Computed values

## Ti₂SiGe (space group C2/m), under biaxial strain of -3.6% in the (001) plane, other dimensions fixed
DFT (PBEsol) results
near-Fermi-level density of states (DOS, window half-width ≈ 0.2 eV): 0.481 states/eV per atom
⟨vF⟩: 3.531 10⁵ m/s
ΔE vs. the undeformed cell: 46.09 meV per atom
average of the two in-plane principal stresses (tension taken as positive): -14.88 GPa

## δ-tungsten mononitride
DFT (r2SCAN) results
near-Fermi-level density of states (DOS, window half-width ≈ 0.2 eV): 0.491 states/eV per atom
⟨vF⟩: 7.368 10⁵ m/s
relative energy vs. the wurtzite polymorph: -21.24 meV per atom

## Al₂YTiO₆ (space group P-3m1)
PW91 results
remark: doubtful: the average over energy may be far from the value at the Fermi level itself, and can even change the other way
near-Fermi-level density of states (DOS, window half-width ≈ 0.2 eV): 0.269 states/eV per atom

## titanium(III) nitride (TiN) (space group Fm-3m), lattice fixed to that of ZrN
optB88-vdW results
near-Fermi-level density of states (DOS, window half-width ≈ 0.2 eV): 0.621 states/eV per atom
⟨vF⟩: 5.186 10⁵ m/s

## Co₅Ge₂Si₃ (space group P4/mmm)
DFT (PBE) results
near-Fermi-level density of states (DOS, window half-width ≈ 0.2 eV): 0.595 states/eV per atom
spin polarization near EF: -26.87 %
maximum spin magnetic moment on a single atom: 0.666 μB

## VTa (space group Cmmm)
DFT (PBEsol) results
near-Fermi-level density of states (DOS, window half-width ≈ 0.2 eV): 1.626 states/eV per atom
⟨vF⟩: 4.052 10⁵ m/s

## elemental phosphorus (P) (space group Cmce)
PBE+D3(BJ) results
near-Fermi-level density of states (DOS, window half-width ≈ 0.2 eV): 0.046 states/eV per atom

## beta-GaCo
WC results
near-Fermi-level density of states (DOS, window half-width ≈ 0.2 eV): 0.635 states/eV per atom
⟨vF⟩: 2.643 10⁵ m/s

## TaTi2C3 (space group Immm)
WC results
near-Fermi-level density of states (DOS, window half-width ≈ 0.2 eV): 0.274 states/eV per atom

## TiZrEu₂O₆ (space group P4/mmm)
DFT-LDA results
remark: doubtful
near-Fermi-level density of states (DOS, window half-width ≈ 0.2 eV): 0.552 states/eV per atom
spin polarization near EF: 78.16 %

## YSc2N3 (space group P-3m1)
DFT (PBE) results
near-Fermi-level density of states (DOS, window half-width ≈ 0.2 eV): 0.021 states/eV per atom

## Ti2NbCo2Al3 (space group Pmm2), -3.6% uniaxial strain along [100]
DFT (PBE) results
near-Fermi-level density of states (DOS, window half-width ≈ 0.2 eV): 0.912 states/eV per atom
spin polarization near EF: 10.28 %
maximum spin magnetic moment on a single atom: 0.583 μB
ΔE vs. the undeformed cell: 5.955 meV per atom
applied uniaxial stress (σ > 0 for tension): -3.042 GPa

## FeB4 (space group Pnnm), +1.5% biaxial strain in the (010) plane
vdW-DF-C09 results
near-Fermi-level density of states (DOS, window half-width ≈ 0.2 eV): 0.316 states/eV per atom

## Pt2Si (space group I4/mmm), +2.4% biaxial strain in the (110) plane
DFT (PBEsol) results
near-Fermi-level density of states (DOS, window half-width ≈ 0.2 eV): 0.255 states/eV per atom
⟨vF⟩: 10.39 10⁵ m/s
ΔE vs. the undeformed cell: 23.86 meV per atom
average of the two in-plane principal stresses (tension taken as positive): 9.928 GPa

## Ni₃Co (space group R-3m), +1.5% isotropic strain within the (0001) plane
DFT (PBEsol) results
near-Fermi-level density of states (DOS, window half-width ≈ 0.2 eV): 1.288 states/eV per atom
⟨vF⟩: 2.826 10⁵ m/s
spin polarization near EF: -74.55 %
maximum spin magnetic moment on a single atom: 1.711 μB
ΔE vs. the undeformed cell: 7.341 meV per atom
average of the two in-plane principal stresses (tension taken as positive): 6.951 GPa
experiment: unstrained Ni3Co (alloy, Fm-3m): ordered moment 1.9 μB (for Co, neutron diffuse scattering)

## GaReBe₄ (space group F-43m), under uniaxial strain of +1% in the [111] direction
DFT (PBEsol) results
near-Fermi-level density of states (DOS, window half-width ≈ 0.2 eV): 0.532 states/eV per atom
applied uniaxial stress (σ > 0 for tension): 0.690 GPa

## Ag₂Na (space group Fd-3m), at p = 2.5 GPa
LDA+SOC results
near-Fermi-level density of states (DOS, window half-width ≈ 0.2 eV): 0.267 states/eV per atom

## Ag₂CeGe₂ (space group I4/mmm)
LDA (VWN) results
remark: doubtful
near-Fermi-level density of states (DOS, window half-width ≈ 0.2 eV): 1.524 states/eV per atom
spin polarization near EF: 78.30 %

## Ta (space group Im-3m)
DFT (PBEsol) results
near-Fermi-level density of states (DOS, window half-width ≈ 0.2 eV): 1.306 states/eV per atom
⟨vF⟩: 6.118 10⁵ m/s
melting point: 3073 K
experiment: melting point 2980 °C, or 3253 K (bcc)

## Nb2AsP (space group Imm2), -1% biaxial strain in the (100) plane
PBE+SOC results
remark: doubtful
near-Fermi-level density of states (DOS, window half-width ≈ 0.2 eV): 0.164 states/eV per atom

## NbSiP (space group P4/nmm)
DFT (r2SCAN) results
near-Fermi-level density of states (DOS, window half-width ≈ 0.2 eV): 0.218 states/eV per atom

## holmium diboride (HoB₂) (space group P6/mmm), -1% isotropic strain within the (0001) plane
PBE+U results
remark: doubtful
near-Fermi-level density of states (DOS, window half-width ≈ 0.2 eV): 0.340 states/eV per atom
spin polarization near EF: -5.04 %

## CuPt (space group P3m1)
WC results
near-Fermi-level density of states (DOS, window half-width ≈ 0.2 eV): 0.546 states/eV per atom

## AlHf₅SiC₃ (space group R3m)
DFT (r2SCAN) results
near-Fermi-level density of states (DOS, window half-width ≈ 0.2 eV): 0.300 states/eV per atom

## Mo₃W₂Nb (space group Cmm2), -3% isotropic strain within the (010) plane
DFT (PBE) results
near-Fermi-level density of states (DOS, window half-width ≈ 0.2 eV): 0.511 states/eV per atom
ΔE vs. the undeformed cell: 46.31 meV per atom
average of the two in-plane principal stresses (tension taken as positive): -15.48 GPa

## titanium nitride bromide (TiNBr) (space group Cmmm), at p = 6 GPa
DFT (r2SCAN) results
near-Fermi-level density of states (DOS, window half-width ≈ 0.2 eV): 0.246 states/eV per atom

## ZrTa3WC5 (space group Cm)
DFT (r2SCAN) results
near-Fermi-level density of states (DOS, window half-width ≈ 0.2 eV): 0.318 states/eV per atom

## NbZrHfN₃ (space group Imm2), under uniaxial strain of +2% in the [100] direction
DFT-LDA results
near-Fermi-level density of states (DOS, window half-width ≈ 0.2 eV): 0.318 states/eV per atom

## TiHf₄CN₄ (space group R3m), -4.5% isotropic strain within the (0001) plane
DFT (PBEsol) results
near-Fermi-level density of states (DOS, window half-width ≈ 0.2 eV): 0.276 states/eV per atom
ΔE vs. the undeformed cell: 78.59 meV per atom
average of the two in-plane principal stresses (tension taken as positive): -26.66 GPa

## Ag3Hg (space group Pm-3m)
revPBE results
near-Fermi-level density of states (DOS, window half-width ≈ 0.2 eV): 0.255 states/eV per atom
⟨vF⟩: 13.29 10⁵ m/s

## C15 Co₂Ta (space group Fd-3m)
DFT (PBE) results
near-Fermi-level density of states (DOS, window half-width ≈ 0.2 eV): 1.378 states/eV per atom
spin polarization near EF: -25.69 %
maximum spin magnetic moment on a single atom: 0.410 μB

## HgCdAsCl (space group P3m1), at p = 1.5 GPa
DFT-LDA results
near-Fermi-level density of states (DOS, window half-width ≈ 0.2 eV): 0.179 states/eV per atom